First-principles data

Q: What does PBE+D3(BJ) give for an ultrathin sheet of As$_{2}$S$_{3}$ (arsenic trisulfide) (in-plane uniaxial ε = +2%, ⊥ shortest lattice translation, other dimensions kept constant)?
A: The calculated E$_{gap}$ is 2.21 eV.

Q: What does PBE+D3(BJ) give for In4Te3 [R-3m]?
A: The formation energy from the elements is -0.25 eV atom⁻¹.
In experiments on In4Te3 (Pnnm), the formation enthalpy is -235.5 kJ/mol (powder, 298.15 K, bomb calorimetry of the reaction with Te to InTe).